Task: estimate the TASK result for BeTe [F-43m] (at 2 GPa).
Answer: calculated band-gap energy 2.92 eV
In the lab, BeTe (F-43m) at ambient pressure shows a band gap of 2.8 eV (indirect).

Task: estimate the modified Tersoff (force field) result for lonsdaleite silicon (+2.25% shear, axes [1$\bar{1}$00] and [11$\bar{2}$0]).
Answer: strain energy 2.060 meV atom⁻¹ and shear stress component 1.456 GPa

Q: What does PET-OMAD-S (machine-learned potential) give for Ga$_{2}$AlP$_{2}$Sb [I$\bar{4}$m2, tetragonal]?
A: The frequency of the lowest Γ-point optical mode (negative values denote imaginary frequencies) is 66.24 cm^-1, the κ$_{l}$,avg (300 K) is 17.87 W/mK, the κ$_{L}$ perpendicular to c at 300 K is 20.92 W/mK and the κ$_{l}$,avg (300 K, no isotope scattering) is 18.15 W/mK.

Task: estimate the DFT (PBEsol) result for WAl5 [P6322].
Answer: B$_{0}$ 133 GPa

Q: What does GW (G0W0@PBEsol) give for YGaN$_{2}$ [P$\bar{4}$m2, tetragonal] (biaxially strained by -3% in the (001) plane, cell otherwise fixed)?
A: The calculated minimum direct energy gap is 2.922 eV.

Q: What does PET-MAD-S 1.6 (machine-learned potential) give for La2O2Se [P-3m1] (+2.25% uniaxial strain along [0001])?
A: The strain energy is 3.205 meV atom⁻¹ and the uniaxial stress σ (positive in tension) is 2.399 GPa.

Q: What does WC give for TiSiC2 [R3m]?
A: The hole eff. mass (directional harmonic avg.) is 1.362 m_e.

Q: What does PBE0@PBE give for BaAlGeH [P3m1, trigonal] (+1.6% [0001] uniaxial strain, lateral dimensions fixed) (remark: doubtful: the step to a band edge, which was taken from another method's bands, may not hold here)?
A: The calculated band-gap energy is 1.71 eV.

Q: What does MACE-MPA-0 (machine-learned potential) give for InGaN$_{2}$ [R3m, rhombohedral]?
A: The V/N is 13.8 Å³ per atom.

Q: What does DFT (PBEsol) give for wurtzite zinc sulphide [P6$_{3}$mc, hexagonal] (under 16 GPa)?
A: The V/N is 16.6 Å³ per atom.
Measurements on ZnS (P63mc) at ambient pressure find a volume of 19.81 Å³/atom (diffraction).

Task: estimate the vdW-DF-C09 result for BAlP$_{2}$ [P$\bar{4}$m2, tetragonal].
Answer: average electron effective mass 0.45 m_e

Q: What does DFT (LDA) give for NbSiC2 [P3m1]?
A: The V/N is 11.9 Å³ per atom.